Formula & Space group & Method & Lattice constant a [Å] & measured \\
\hline
rocksalt BaTe & Fm-3m & MS2 & 7.034 & a = 6.99 Å (powder, X-ray diffraction) \\